{"compound": "tetragonal PbTiO3", "system": "under uniaxial strain of +1.5% in the [110] direction, other dimensions fixed", "method": "PBEsol0", "calculated bandgap energy [eV]": 3.92}
{"compound": "Ba2SiN2Cl2", "space_group": "No. 12", "system": "in the Sr2SiN2Cl2 lattice", "method": "HSE06", "calculated bandgap energy [eV]": 4.13}
{"compound": "InGaAlN3", "space_group": "No. 8", "system": "(010) plane strained biaxially by +1.2%", "method": "revPBE", "calculated bandgap energy [eV]": 1.12}
{"compound": "Hf2GeO6", "space_group": "No. 71", "method": "PBE+U", "calculated bandgap energy [eV]": 0.72}
{"compound": "MgCdSnGeO6", "space_group": "No. 146", "method": "PBE0@PBE", "calculated bandgap energy [eV]": 3.96}
{"compound": "4H-GaN", "space_group": "P63mc", "system": "started as P63mc", "method": "GW (G0W0 from PBE)", "calculated bandgap energy [eV]": 2.04, "measured": "GaN (hexagonal, P63mc): band gap 3.44 eV (298 K)"}
{"compound": "4H-ZnS", "space_group": "P63mc", "system": "started as P63mc", "method": "PBE", "calculated bandgap energy [eV]": 2.24, "measured": "band gap 3.85 eV (4H)"}
{"compound": "TaMo3S5Te3", "space_group": "No. 6", "system": "ε_[100] = +2.4%, uniaxial", "method": "MS2", "calculated bandgap energy [eV]": 0.00}
{"compound": "AlIn2Bi2As", "space_group": "No. 187", "system": "at a pressure of 1 GPa", "method": "LDA", "calculated bandgap energy [eV]": 0.00}
{"compound": "In2GaBAs4", "space_group": "No. 82", "system": "(100) plane strained biaxially by +1%", "method": "AM05", "calculated bandgap energy [eV]": 0.49}
{"compound": "Cd2MgSeTe2", "space_group": "No. 156", "system": "(0001) plane strained biaxially by +1%", "method": "PBE0@PBE", "calculated bandgap energy [eV]": 1.86}
{"compound": "LaLuSc2O6", "space_group": "No. 121", "method": "PBEsol", "calculated bandgap energy [eV]": 3.41}
{"compound": "BaTiO3", "space_group": "No. 221", "system": "in the PbTiO3 lattice", "method": "PBEsol", "calculated bandgap energy [eV]": 1.87, "measured": "unstrained BaTiO3 (Pm-3m): band gap 3.41 eV (thermal gap from high-temperature equilibrium conductivity (above 600 C), conductivity minimum vs PO2)"}
{"compound": "FeTe", "system": "2D sheet", "method": "LDA", "calculated bandgap energy [eV]": 0.00}
{"compound": "CdGa2Se4", "space_group": "No. 227", "method": "LDA", "remark": "doubtful: the gap is so narrow that the bands may be crossed or inverted", "calculated bandgap energy [eV]": 0.12, "measured": "CdGa2Se4 (defect chalcopyrite, I-4): band gap 2.43 eV (298 K)"}
{"compound": "SiO2", "space_group": "P6222", "method": "LDA", "calculated bandgap energy [eV]": 5.51, "measured": "SiO2 (phase not stated): band gap 9.0 eV (indirect)"}
{"compound": "Y2Bi2Se3Te3", "space_group": "No. 8", "system": "(100) plane strained biaxially by -3%", "method": "PBE0@PBE", "calculated bandgap energy [eV]": 2.15}
{"compound": "Li8GeO6", "space_group": "No. 148", "method": "PBE0@PBE", "calculated bandgap energy [eV]": 6.71}
{"compound": "Si2C3", "space_group": "No. 119", "system": "ε_[001] = +2.4%, uniaxial", "method": "r²SCAN", "calculated bandgap energy [eV]": 1.34}
{"compound": "Mn2NCl", "space_group": "No. 156", "system": "magnetic moments reversed on every other (11-20) plane", "method": "PBE", "calculated bandgap energy [eV]": 0.00}
{"compound": "GeSiN2O", "space_group": "P21", "system": "-1.5% biaxial strain in the (010) plane", "method": "PBE+D3", "calculated bandgap energy [eV]": 4.00}
{"compound": "Ga2AlAs3", "space_group": "No. 8", "method": "HSE06@PBE", "calculated bandgap energy [eV]": 1.17}
{"compound": "hcp Pd", "space_group": "No. 194", "system": "at a pressure of 4.5 GPa", "method": "r²SCAN", "calculated bandgap energy [eV]": 0.00, "measured": "Pd (phase not stated) at ambient pressure: band gap 0 eV (a metal, no gap)"}
{"compound": "AlSb", "method": "HSE06", "calculated bandgap energy [eV]": 1.69, "measured": "band gap 1.58 eV (indirect)"}
{"compound": "Sr2LaTaP4", "space_group": "No. 12", "method": "PBEsol", "calculated bandgap energy [eV]": 0.00}
{"compound": "HfV3O8", "space_group": "No. 115", "method": "mBJ", "calculated bandgap energy [eV]": 0.00}
{"compound": "MgZn2O3", "space_group": "No. 8", "system": "Cm atomic arrangement with 44% mixed pairs", "method": "HSE06@PBE", "calculated bandgap energy [eV]": 3.28, "measured": "MgZn2O3 (alloy, P63mc): band gap 3.99 eV (film, optical transmission)"}
{"compound": "NbMoN2", "space_group": "Pmm2", "method": "RPBE", "calculated bandgap energy [eV]": 0.00}
{"compound": "InGaSe2", "system": "sheet", "method": "PBE", "calculated bandgap energy [eV]": 1.37}
{"compound": "Sn2Hf2S7Se", "space_group": "No. 156", "method": "PBE+D3(BJ)", "calculated bandgap energy [eV]": 0.48}
{"compound": "Zr2SeTe3", "space_group": "P3m1", "method": "r²SCAN", "calculated bandgap energy [eV]": 0.00}
{"compound": "Ca4PdO6", "space_group": "No. 167", "method": "AM05", "calculated bandgap energy [eV]": 1.82}